Simulation summary

When tetragonal AuInSiTe4 in I-4, #82 (temperature: 900, bands: hse06, doping: 19) is calculated with r2SCAN's bands fitted to HSE06's (with spin-orbit coupling), the band gap of the bands used, in HSE06 with spin-orbit coupling, negative for an overlap is 1.31 eV.
When monoclinic ReO3F in P2/c, #13 is calculated with r2SCAN+rVV10, the density is 6.22 g/cm³, the energy above competing phases is -10 meV/atom and the cohesive energy is 5.35 eV/atom.
We ran Boltzmann equation in PET-MAD, on a structure that the potential relaxed and DFT didn't on cubic CsKTiMoN4 in P2_13, #198 (temperature: 300) and found that its share of the lattice thermal conductivity that is tunnelling between modes at 300 K by the Boltzmann equation in a learned potential is 41.55 %, its share of the heat-carrying phonons' scattering that is by four-phonon collisions at 300 K by the Boltzmann equation in a learned potential is 11.8 %, its free path beyond which half of the heat is carried at 300 K by the Boltzmann equation in a learned potential is 5.0 nm, its lattice thermal conductivity along a at 300 K by the Boltzmann equation in a learned potential is 1.55 W/(m K), its lattice thermal conductivity along b at 300 K by the Boltzmann equation in a learned potential is 1.55 W/(m K) and its lattice thermal conductivity along c at 300 K by the Boltzmann equation in a learned potential is 1.55 W/(m K).
We ran Boltzmann equation in the hybrid HSE06 on trigonal InGa5N6 in P31m, #157 (temperature: 300) and found that its mean lattice thermal conductivity in HSE06 at 300 K is 94.3 W/(m K), its lattice thermal conductivity in its worst direction at 300 K by the Boltzmann equation in HSE06 is 92.45 W/(m K), its ratio of the best direction's lattice thermal conductivity to the worst's at 300 K by the Boltzmann equation in HSE06 is 1.06, its mean width of the phonons, as a share of their frequency, at 300 K by the Boltzmann equation in HSE06 is 0.24 % and its share of the lattice thermal conductivity that is tunnelling between modes at 300 K by the Boltzmann equation in HSE06 is 0.37 %.
We ran Meep, on r2SCAN with the gap of HSE06 on tetragonal LiMg2NTe in P4/mmm, #123 and found that its efficiency of a flat lens's zone at 633 nm is 72 %.
We ran HSE on sillenite-type Bi12GeO20 and found that its calculated band gap is 3.7 eV. When it is measured, the band gap is 3.25 eV (optical).
We ran r²SCAN on tetragonal CsInTe2 in I-4m2, #119 and found that its net moment is 0.0 μB/atom.
When hexagonal Ca4ZnSi7 in P-6m2, #187 (spin-orbit: if heavy) is calculated with isotropic Eliashberg theory in r2SCAN, the superconducting temperature by isotropic Eliashberg theory is 12.5 K.
We ran G₀W₀@PBEsol on tetragonal YTiSi in P4/nmm, #129 (start: PBEsol) and found that its lifetime of electrons at 2 eV by G0W0 from PBEsol is 3.3 fs, its inelastic mean free path of electrons at 2 eV by G0W0 from PBEsol is 0.8 nm, its lifetime of holes at 2 eV by G0W0 from PBEsol is 3.0 fs, its inelastic mean free path of holes at 2 eV by G0W0 from PBEsol is 0.7 nm and its inelastic mean free path of electrons at 5 eV by G0W0 from PBEsol is 0.4 nm.
We ran r2SCAN+rVV10 on Zn4Sn2SeS3Cl8 in P2/c and found that its calculated Kane energy of the transition across the least direct gap is 0.48 eV.
We ran TASK on monoclinic Hf3OS5 in Cm, #8 and found that its calculated excess of the least direct gap over the band gap in TASK is 0.15 eV.
We ran linear response in r2SCAN on orthorhombic Sc4GeS3 in Pmmm, #47 (spin-orbit: if heavy) and found that its electron-phonon coupling λ is 0.38.
When NbIn7S2 in P-3m1 is calculated with r²SCAN, the shear modulus is 9 GPa and the Young's modulus is 26 GPa.
When monoclinic (NO)(PF6) in Cc, #9 is calculated with r2SCAN+rVV10, the bulk modulus is 23 GPa.
We ran r²SCAN on Co3RhSn3Ge3Te6 in R-3 (temperature: 300) and found that its lattice thermal conductivity along c at 300 K by the Boltzmann equation in r2SCAN is 3.71 W/(m K).
We ran r2SCAN+rVV10 on cubic TiNiSb in F-43m, #216 and found that its shear modulus is 68 GPa and its Young's modulus is 176 GPa.
When GaTiSbO6 in P42nm is calculated with r2SCAN+U, the shear modulus is 114 GPa and the Young's modulus is 292 GPa.
We ran r2SCAN+rVV10 on triclinic Ca7Ge4Cl28 in P-1, #2 and found that its volume is 30 Å³/atom.
We ran r²SCAN on NiZr(BO3)2 in R-3 and found that its density is 4.57 g/cm³, its energy above competing phases is 17 meV/atom and its cohesive energy is 6.61 eV/atom.
We ran r²SCAN on monoclinic Li4ZnAlAs3 in Cm, #8 and found that its volume is 18 Å³/atom.
When cubic Sc8O6N in Fm-3m, #225 (spin-orbit: if heavy) is calculated with linear response in r2SCAN, the electron-phonon coupling λ is 0.53.
When tetragonal Al5As2 in P-4m2, #115 is calculated with r²SCAN, the net moment is 0.0 μB/atom.
We ran r²SCAN on rhombohedral Si2O3 in R-3c, #167 and found that its energy of formation is -2.6 eV/atom.
We ran r2SCAN, from the optical spectrum on orthorhombic TiRu3O8 in Immm, #71 and found that its plasma energy of the free electrons is 1.99 eV.